[r2SCAN meta-GGA] defect chalcopyrite In₂CdTe₄ (I4̄, tetragonal): volume = 36.3 Å³/atom; vs expt.: volume 34.10 Å³/atom (diffraction)
[rev-vdW-DF2] AuLaSb₂ (P4/nmm, tetragonal): volume = 26.1 Å³/atom; vs expt.: volume 25.66 Å³/atom (diffraction)